Simulation summary

According to r2SCAN, Ba₂Sr₂Zn (I4/mmm) (uniaxial strain ε = +1.5% along [100]) has a calculated band-gap energy of 0.00 eV. According to HSE06, Zr₂N₂O (C2/m) ((100) biaxial strain, ε = +1%) has a calculated band-gap energy of 2.84 eV. At the r2SCAN+D3(BJ) level, Al₆Se₅S (P3m1) (under 2 GPa) shows a calculated band-gap energy of 1.30 eV. At the SCAN level, Al₂NP (Cm) shows a calculated band-gap energy of 0.97 eV. At the LDA level, CdPb4S5 (I4/mmm) (+1% uniaxial strain along [100]) shows a calculated band-gap energy of 0.48 eV. Experiment gives unstrained TiRu (B2, Pm-3m) a band gap of 0 eV (a metal, no gap). At the HSE06 level, B2 TiRu (under +4.5% shear between [110] and [001]) shows a calculated band-gap energy of 0.00 eV. According to r2SCAN+SOC, Ti4TaC5 (I4/m) has a calculated band-gap energy of 0.00 eV. According to HSE06, Sc₃CoAl₃Ge₂ (P-62m) has a calculated band-gap energy of 0.00 eV. According to SCAN, YB (Cmcm) has a calculated band-gap energy of 0.00 eV. According to HSE06, BaCa₅Ir₂O₁₂ (P1) has a calculated band-gap energy of 1.87 eV. At the vdW-DF-cx level, SrLa₃Mg₄ (I4/mmm) shows a calculated band-gap energy of 0.00 eV. Measurements on unstrained C18H10Cl2O2S2 (P-1) find an optical gap of 2.08 eV (295 K, optical spectroscopy). At the HSE06+D3 level, C₁₈H₁₀Cl₂O₂S₂ (P-1) (uniaxial strain ε = +1.5% along [100]) shows a calculated band-gap energy of 2.08 eV. According to HSE06, B4P3Sb (Amm2) has a calculated band-gap energy of 1.06 eV. According to optPBE-vdW, YCl3 (Pmmn) has a calculated band-gap energy of 3.47 eV. At the HSE06 level, UCo4Sn (F-43m) (+1.5% uniaxial strain along [111]) shows a calculated band-gap energy of 0.00 eV. At the vdW-DF2 level, CaYLi2Pb2 (P-3m1) shows a calculated band-gap energy of 0.00 eV.